Compound, Symmetry, System, Theory, Remark, Result, experiment
CrInS₃, -, free-standing 2D crystal, HSE06, -, calculated widest gap near the Fermi level 2.192 eV; calculated gap between filled and empty levels 2.192 eV; largest spin moment on one atom 3.100 μB, -
OsRb₂F₂Cl₄, "C2/m, no. 12", "neutral vacancy on the F sublattice (V(F)), supercell of 36 atoms", B3LYP, -, calculated widest gap near the Fermi level 1.696 eV; calculated gap between filled and empty levels 1.696 eV; net spin moment of the cell 7 μB; largest spin moment on one atom 1.153 μB, -
ZnHgCd₄Te₆, "R3, no. 146", "neutral Te on the Cd site (Te(Cd)) (site 1 of 2), supercell of 24 atoms", DD-r2SCANH, -, calculated widest gap near the Fermi level 1.144 eV; calculated gap between filled and empty levels 1.144 eV, -
ordered Sr₀.₅Ca₀.₅SnO₃, "Pmn2₁, no. 31", -, MS1, -, calculated widest gap near the Fermi level 2.744 eV; calculated gap between filled and empty levels 2.744 eV, -
ordered SnS₁.₅Se₀.₂₅Te₀.₂₅, "Cm, no. 8", -, LAK, -, calculated widest gap near the Fermi level 0.845 eV; calculated gap between filled and empty levels 0.845 eV, -
ordered In₀.₂₅Al₀.₇₅As₀.₂₅Sb₀.₇₅, "Pm, no. 6", -, HSE06, -, calculated widest gap near the Fermi level 0.843 eV; calculated gap between filled and empty levels 0.843 eV, -
ordered GeZr₀.₅Ti₀.₅O₃, "R3m, no. 160", "Ge-site Al (Al(Ge)) (site 2 of 2), sublattice concentration 1/6", r²SCAN, doubtful, calculated widest gap near the Fermi level 1.070 eV, -
ordered Ba₂AsCl₀.₅I₀.₅, "P2/m, no. 10", "neutral vacancy on the Cl sublattice (V(Cl)), supercell of 32 atoms", r²SCAN, -, calculated widest gap near the Fermi level 0.762 eV; calculated gap between filled and empty levels 0.481 eV, -
HfS₃, "P2₁/m, no. 11", -, vdW-DF3-opt1, -, calculated widest gap near the Fermi level 1.055 eV; calculated gap between filled and empty levels 1.055 eV, "optical gap 2.8 eV (ZrSe3 type, optical absorption)"
Sb₂SeTe₂, "P1̄, no. 2", "Se-site As (As(Se)) (6-fold site), sublattice concentration 1/6", HSE06+D3(BJ), -, calculated widest gap near the Fermi level 0.292 eV; calculated gap between filled and empty levels 0.000 eV, "undoped Sb2SeTe2 (alloy, R-3m): band gap 0.42 eV (98 K, FTIR)"
ordered Mg₀.₅Cd₀.₅S₀.₅Te₀.₅, "Pmm2, no. 25", "Te-site Sb (Sb(Te)), sublattice concentration 1/8", LDA, -, calculated widest gap near the Fermi level 0.375 eV; calculated gap between filled and empty levels 0.000 eV, -
Mg3BN3, P4/mmm, "Au substituting for Mg (5-fold site), 1 in 24", r²SCAN, doubtful, calculated widest gap near the Fermi level 0.837 eV, -